{"formula": "Li₂BaMgP₂O₈", "sg": "P-3", "case": "germanium at the phosphorus position (Ge_P), site fraction 1/6", "xc": "revPBE", "total spin magnetic moment of the cell [Bohr magnetons]": 1, "max. atomic spin moment ms [Bohr magnetons]": 0.459}
{"formula": "Ga₂SeS", "sg": "P-3m1", "case": "freestanding sheet, 2 monolayers", "xc": "HSE06@PBE", "ionization potential (IP) [eV]": 6.0}
{"formula": "germanium phosphide", "sg": "C2/m", "case": "freestanding sheet, 2 monolayers", "xc": "PBEsol+D3(BJ)", "conduction band minimum below the vacuum level [eV]": 4.3}
{"formula": "Ga4PAs3", "sg": "Cm", "case": "(010) surface, 10.1 Å film", "xc": "DFT (PBE)", "surface energy per unit area [J/m2]": 0.6}
{"formula": "W₂MoS₆", "sg": "Cm", "case": "freestanding sheet, 2 monolayers", "xc": "DFT (PBE)", "remark": "doubtful", "conduction band minimum below the vacuum level [eV]": 4.0}
{"formula": "NaCoZr2F11", "sg": "C2/m", "case": "O substituting for F (site 5 of 5), 9.09% O", "xc": "DFT (r2SCAN)", "unit cell dimension a [Å]": 9.029, "b lattice parameter [Å]": 6.806, "cell length c [Å]": 7.494, "mean distance between the dopant and its 2 nearest neighbours [Å]": 1.939, "ΔV_atom/V_atom [%]": -3.133}
{"formula": "TiSn₂Se₆", "sg": "P-3m1", "case": "indium at the tin position (In_Sn), 12.5% In-doped", "xc": "r²SCAN+rVV10", "remark": "doubtful: the moment doesn't fit the electron count, so bands are partly filled on this k-mesh", "total spin magnetic moment of the cell [Bohr magnetons]": 0.785, "max. atomic spin moment ms [Bohr magnetons]": 0.093}
{"formula": "CdAl₂(100) surface", "sg": "Immm", "case": "film thickness 4.3 Å", "xc": "RPBE", "computed bandgap [eV]": 0.0}
{"formula": "Rb₄HCl₃(110) surface", "sg": "P4/mmm", "case": "film thickness 12.9 Å", "xc": "PET-MAD-S 1.6 (machine-learned potential)", "surface energy per unit area [J/m2]": 0.1}
{"formula": "PdNiGeSi", "sg": "Pmm2", "case": "(110) surface, 7.0 Å film", "xc": "DFT (PBEsol)", "surface energy per unit area [J/m2]": 1.0}
{"formula": "Ga₂AlP₃(100) surface", "sg": "Imm2", "case": "film thickness 5.8 Å", "xc": "SCAN", "ionization potential (IP) [eV]": 5.8}
{"formula": "zinc tungstate(001) surface", "sg": "P2/c", "case": "film thickness 10.0 Å", "xc": "HSE06@PBE", "ionization potential (IP) [eV]": 9.0}
{"formula": "PtPd₃Ge₂Si₂", "sg": "Pm", "case": "lead at the germanium position (Pb_Ge) (site 1 of 2), 12.5% Pb-doped", "xc": "DFT (PBEsol)", "density of states within about 0.4 eV of the Fermi energy [states/eV per atom]": 0.270}
{"formula": "Re₇B₃", "sg": "P6₃mc", "case": "neutral oxygen interstitial defect (Oᵢ), supercell size: 40 atoms", "xc": "DFT (r2SCAN)", "density of states within about 0.4 eV of the Fermi energy [states/eV per atom]": 0.470}
{"formula": "zirconia", "sg": "P4₂/nmc", "case": "neutral missing zirconium atom (v_Zr), in the oxygen-rich limit, using a cell of 24 atoms", "xc": "DFT (LDA)", "remark": "doubtful: it includes the strain energy of another functional's geometry", "energy of formation [eV]": 6.1}
{"formula": "Ti₂CO₂", "sg": "I-4m2", "case": "freestanding sheet, 2 monolayers", "xc": "DFT (LDA)", "ionization potential (IP) [eV]": 7.0}
{"formula": "NbFeCoSi(110) surface", "sg": "F-43m", "case": "film thickness 6.2 Å", "xc": "DFT (PBEsol)", "workfunction [eV]": 4.4}
{"formula": "Sr2HfRuO6", "sg": "I4/m", "case": "(100) surface, 11.2 Å film", "xc": "MACE-MPA-0 (machine-learned potential)", "surface energy per unit area [J/m2]": 1.2}
{"formula": "Cd₆S₃Te₂Se", "sg": "P31m", "xc": "HSE03", "remark": "doubtful: it includes the strain energy of another functional's geometry", "energy relative to the composition-weighted average of Cd₂SSe and Cd₂STe in their P3m1 forms [meV/atom]": -0.318}
{"formula": "Al₂AsSb(11-20) surface", "sg": "R3m", "case": "film thickness 8.5 Å", "xc": "LAK", "ionization potential (IP) [eV]": 5.3}
{"formula": "Nb₃Al₅", "sg": "Pmmm", "xc": "DFT (PBEsol)", "density of states within about 0.4 eV of the Fermi energy [states/eV per atom]": 0.524}
{"formula": "Si₃GeO₈", "sg": "P1", "case": "neutral germanium-on-silicon antisite (Ge_Si) (site 2 of 3), pure-element reservoirs, 24-atom supercell", "xc": "PBEsol+D3(BJ)", "remark": "doubtful: it includes the strain energy of another functional's geometry", "energy of formation [eV]": 3.6}
{"formula": "B1 strontium selenide(110) surface", "case": "film thickness 15.4 Å", "lab value": "SrSe (Fm-3m): electron affinity = 1.77 eV (temperature dependence of conductivity and thermionic emission)", "xc": "DFT (LDA)", "conduction band minimum below the vacuum level [eV]": 2.7}
{"formula": "MnPdNiAl", "sg": "P4mm", "xc": "DFT (PBEsol)", "computed bandgap [eV]": 0.0}